Formula & Symmetry & Case & Theory & Remark & Result & expt. \\
\hline
CsGeSbBr$_6$ & P312, no. 149 & - & GW (G₀W₀@r2SCAN) & - & calculated smallest direct gap 4.388 eV & - \\
TiSn$_3$S$_6$Se$_2$ & C2, no. 5 & at 0.5 GPa & r²SCAN & - & volume 23 Å³/atom & - \\
ordered HfSSe$_{0.5}$Te$_{0.5}$ & Cm, no. 8 & at 2 GPa & r2SCAN+D3(BJ) & - & volume 24 Å³/atom & - \\
Mn$_6$Ge$_2$P & P$\bar{6}$2m, no. 189 & spins ferromagnetic & HSE06 & - & density of states within about 0.2 eV of the Fermi level 0.161 states/eV per atom; spin polarisation near the Fermi level 33.12 %; largest spin moment on one atom 3.772 μB & - \\
Pt2Ni2AgRu3 & I4mm & - & r²SCAN & - & lattice constant a 3.841 Å; lattice constant c 14.78 Å; density 13.99 g/cm³; mean distance to the nearest neighbour 2.617 Å & - \\
Rb$_2$Sc$_2$Bi$_2$S & I4/mmm, no. 139 & - & optPBE-vdW & - & density of states within about 0.2 eV of the Fermi level 0.244 states/eV per atom & - \\
SrNi$_2$P$_2$ & I4/mmm, no. 139 & - & RPA@r2SCAN & - & energy of formation -0.8 eV/atom & - \\
KMgSbBr$_2$Cl$_4$ & C2, no. 5 & - & SCAN+rVV10 & - & calculated smallest direct gap 3.556 eV & - \\
tungstic oxide & Pm$\bar{3}$m, no. 221 & at 20 GPa & MS-B86bl & - & volume 13 Å³/atom & WO3 (P21/c) at ambient pressure: volume 13.22 Å³/atom (diffraction) \\
W4NiGaS8 & F-43m & - & GGA-PBEsol & - & longitudinal speed of sound in a polycrystal 5.079 km/s; transverse speed of sound in a polycrystal 2.288 km/s; elastic Debye temperature 299.3 K & - \\
InSb3Se2Te4 & Imm2 & - & GGA-PBEsol & - & volume 28 Å³/atom & - \\
Ti2MoPt & P4/mmm & - & r2SCAN+SOC & - & density of states within about 0.2 eV of the Fermi level 0.688 states/eV per atom; mean Fermi velocity 3.301 10⁵ m/s & - \\
CuAg$_3$Hg$_2$Si$_2$S$_8$ & P1, no. 1 & at 1 GPa & PET-MAD-S 1.6 (machine-learned potential) & - & volume 21 Å³/atom & - \\
Mn$_7$NiN$_2$ & P4/mmm, no. 123 & - & GGA-PBEsol & doubtful & calculated band gap 0.0 eV & - \\
GdNdO$_2$ & R$\bar{3}$m, no. 166 & - & SevenNet-0 (machine-learned potential) & - & bulk modulus 107 GPa & - \\
Ta$_2$W$_6$NbCo & Amm2, no. 38 & - & LDA & doubtful: it includes the strain energy of another functional's geometry & energy of formation 0.0 eV/atom & - \\
Au$_2$AgCu$_2$In & P$\bar{6}$m2, no. 187 & - & r²SCAN & - & density 12.74 g/cm³; mean distance to the nearest neighbour 2.646 Å; lattice constant a 4.493 Å; lattice constant c 5.544 Å; mean distance from the Au site to its 14 nearest neighbours 2.917 Å & - \\
ordered Mg$_{0.2}$Cd$_{0.4}$Hg$_{0.4}$Te & Imm2, no. 44 & +4.5% biaxial strain in the (001) plane & GGA-PBEsol & - & volume 35 Å³/atom & - \\
C$_2$N$_2$Te$_3$ & Pnma, no. 62 & at 1 GPa & evGW0@PBEsol & - & calculated band gap 2.8 eV & - \\
Ac2SeH4 & R-3m & - & GGA-PBEsol & - & bulk modulus 67 GPa & - \\
HgAg$_5$Zn$_2$ & I4/mmm, no. 139 & - & GGA-PBEsol & - & volume 17 Å³/atom & - \\
SmScP$_2$ & R$\bar{3}$m, no. 166 & - & MACE-MPA-0 (machine-learned potential) & - & elastic constant C44 72.02 GPa; Poisson's ratio (Hill average) 0.214; longitudinal speed of sound in a polycrystal 5.902 km/s; transverse speed of sound in a polycrystal 3.559 km/s; elastic Debye temperature 421.4 K & - \\
In$_2$CN$_2$O$_2$ & P6$_3$/mmc, no. 194 & - & GGA-PBEsol & - & energy of formation -0.7 eV/atom & - \\
cubic perovskite SrFeO3 & Pm-3m & +1% biaxial strain in the (001) plane & PET-OMat-S (machine-learned potential) & - & energy relative to the unstrained cell 1.854 meV/atom; mean in-plane stress, positive in tension 2.461 GPa & - \\